UN (Fm-3m): theory against experiment

Lattice constant a. Calculations give 4.829 Å with SCAN, 4.811 Å with PBEsol, 4.93 Å with PBE0, 4.843 Å with vdW-DF3-opt2, 4.848 Å with rev-vdW-DF2, 4.814 Å with revPBE+D3, 4.924 Å with HSE06, 4.786 Å with LDA, 4.832 Å with revTPSS, 5.028 Å with vdW-DF2, 4.796 Å with AM05, 4.879 Å with optB88-vdW, 4.863 Å with PBE and 4.815 Å with MS2. Measurements give 4.89 Å, 4.889 Å (polycrystal, 92.2% dense, X-ray diffraction) and 4.88 Å (face-centred cubic).

Transverse speed of sound. Calculations give 2.22 km/s with MACE-MPA-0 (machine-learned potential), 2.087 km/s with LDA and 2.16 km/s with PBEsol. Experiment gives 2.75 km/s (polycrystal, ultrasonic pulse-echo).

Band gap. Calculations give 0.00 eV with HSE06, 0.00 eV with PBE, 0.00 eV with r²SCAN, 0.00 eV with LDA, 0.00 eV with PBEsol, 0.00 eV with LDA (VWN), 0.00 eV with PBEsol+SOC, 0.00 eV with HISS and 0.00 eV with MS-B86bl. Measurements give 0 eV (a metal, no gap).

Volume. Calculations give 14.73 Å³/atom with r²SCAN, 14.35 Å³/atom with HSE06+D3, 14.2 Å³/atom with vdW-DF3-opt2, 14.42 Å³/atom with MACE-MPA-0 (a learned potential that was trained on PBE), at its own relaxed structure and not DFT's, 14.05 Å³/atom with vdW-DF-cx, 14.12 Å³/atom with OFR2, 15.68 Å³/atom with B3LYP, 13.92 Å³/atom with PBEsol, 14.92 Å³/atom with HSE06, 13.7 Å³/atom with LDA, 14.66 Å³/atom with r2SCAN+D4, 14.52 Å³/atom with optB88-vdW, 14.98 Å³/atom with PBE0 and 14.43 Å³/atom with PBE. Measurements give 14.56 Å³/atom (diffraction) and 14.62 Å³/atom (diffraction).

Debye temperature. Calculations give 305 K with MACE-MPA-0 (machine-learned potential), 301.2 K with PBEsol and 293.1 K with LDA. In the lab it is 232 K, 366 K (rock-salt), 373 K (polycrystal, from elastic constants, ultrasonic sound speeds) and 324 K (NaCl type, calorimetric, from specific heat at 1.3 to 4.6 K).

Formation energy. Calculations give -1.528 eV/atom with optB88-vdW, -2.015 eV/atom with r2SCAN0, -1.658 eV/atom with HSEsol, -1.665 eV/atom with HSE06, -1.553 eV/atom with r²SCAN, -1.285 eV/atom with PBE, -1.558 eV/atom with r2SCAN+D4, -1.341 eV/atom with PBEsol, -1.715 eV/atom with PBE0, -1.304 eV/atom with MACE-MPA-0 (a learned potential that was trained on PBE), at its own relaxed structure and not DFT's, -1.469 eV/atom with LDA, -1.551 eV/atom with r2SCAN+rVV10, -1.714 eV/atom with B3LYP and -1.445 eV/atom with vdW-DF-cx. Measurements give -290 kJ/mol, or -1.5028 eV/atom (formation enthalpy, 298.15 K), -296.49 kJ/mol, or -1.5365 eV/atom (formation enthalpy, 298.15 K) and -290.8 kJ/mol, or -1.507 eV/atom (formation enthalpy, rock-salt).

Shear modulus. Calculations give 71.52 GPa with MACE-MPA-0 (machine-learned potential), 70.13 GPa with PBEsol and 66.5 GPa with LDA. In the lab it is 97 GPa, 109 GPa (polycrystal, ultrasonic pulse-echo) and 101 GPa (NaCl type).

Density. Calculations give 15.03 g/cm³ with PBEsol and 14.5 g/cm³ with PBE. Measurements give 14.32 g/cm³ (cubic), 14.31 g/cm³ (NaCl type, X-ray), 14420 kg/m³, or 14.42 g/cm³ and 14.3 g/cm³ (cubic).

Longitudinal speed of sound. Calculations give 4.742 km/s with LDA, 4.697 km/s with PBEsol and 4.539 km/s with MACE-MPA-0 (machine-learned potential). Measurements give 4.8 km/s (corrected to zero porosity, by ultrasonic pulse-echo, on a polycrystal) and 4.802 km/s (polycrystal, ultrasonic pulse-echo).

Bulk modulus. Calculations give 238.1 GPa with PBEsol, 254.8 GPa with LDA and 203.5 GPa with MACE-MPA-0 (machine-learned potential). In the lab it is 203 GPa, 193 GPa, 200 GPa and 206 GPa.